Computed values

hybrid DFT (HSE06) predicts that wurtzite boron nitride (uniaxial strain ∥ [11$\bar{2}$0]: -4.5%) has a calculated lowest direct band-gap energy E$_{dir}$ of 9.361 eV. As measured, BN (hexagonal (layered), P63/mmc) has a smallest direct gap of 6.42 eV (film, 300 K, photocurrent excitation spectroscopy).

r²SCAN0 predicts that Ag2O3 [Fdd2] (-2% biaxial strain in the (100) plane) has a calculated lowest direct band-gap energy E$_{dir}$ of 3.111 eV, a strain energy E$_{s}$ of 6.538 meV per atom and an avg. in-plane stress (+ = tension) of -4.347 GPa.

r²SCAN0 gives CdSnF$_{6}$ [No. 225] (at the lattice parameters of CaSnF$_{6}$) a calculated lowest direct band-gap energy E$_{dir}$ of 7.245 eV.

GW (G0W0@HSE06) predicts that KNaAu$_{2}$Te$_{2}$ [No. 38] has a calculated lowest direct band-gap energy E$_{dir}$ of 2.968 eV.

hybrid DFT (HSE06) predicts that BaAu$_{2}$SiTe$_{3}$Se [No. 8] (at the lattice parameters of BaAg$_{2}$SiTe$_{3}$Se) (remark: doubtful) has a calculated lowest direct band-gap energy E$_{dir}$ of 1.128 eV.

DSH predicts that Ga$_{5}$Al$_{3}$Sb$_{8}$ [No. 156] has a calculated lowest direct band-gap energy E$_{dir}$ of 1.018 eV.

B1WC gives TiRuAl$_{2}$ [No. 216] (at a pressure of 4 GPa) a calculated lowest direct band-gap energy E$_{dir}$ of 1.228 eV.

r²SCANh gives K$_{2}$NaAuO [No. 123] a calculated lowest direct band-gap energy E$_{dir}$ of 1.749 eV.

hybrid DFT (HSE06) predicts that LiSrSb [No. 187] has a calculated lowest direct band-gap energy E$_{dir}$ of 1.562 eV.

hybrid DFT (HSE06) gives AgAlSnS4 [I-4] a calculated lowest direct band-gap energy E$_{dir}$ of 2.896 eV.

DD-RSH-CAM gives hexagonal lanthanum(III) oxide (uniaxial strain ∥ [11$\bar{2}$0]: +3%) a calculated lowest direct band-gap energy E$_{dir}$ of 6.615 eV. As measured, La2O3 (C-form, Ia-3) has an optical gap of 5.6 eV (film, onset of strong absorption, UV absorption edge).

DD-r²SCANH gives SrTaNO$_{2}$ [No. 99] a calculated lowest direct band-gap energy E$_{dir}$ of 3.193 eV. Experimentally, SrTaNO2 (I4/mcm) has an optical gap of 2.1 eV (powder, diffuse reflectance onset).

DD-PBE0 predicts that SnPtS$_{3}$Se [No. 8] (uniaxial strain ∥ [001]: +3%) has a calculated lowest direct band-gap energy E$_{dir}$ of 1.565 eV.

HISS gives zincite (zinc(II) oxide) (uniaxial strain ∥ [1$\bar{1}$00]: +0.5%) a calculated lowest direct band-gap energy E$_{dir}$ of 3.467 eV, a strain energy E$_{s}$ of 0.130 meV per atom and an axial stress under uniaxial loading (tensile positive) of 0.717 GPa. Measurements on unstrained ZnO (wurtzite, P63mc) find a band gap of 3.35 eV (300 K, direct).

AM05 gives BaAl$_{2}$Se$_{4}$ [No. 97] a calculated lowest direct band-gap energy E$_{dir}$ of 3.466 eV.

hybrid DFT (HSE06) predicts that GaAlPBi [No. 25] has a calculated lowest direct band-gap energy E$_{dir}$ of 0.392 eV.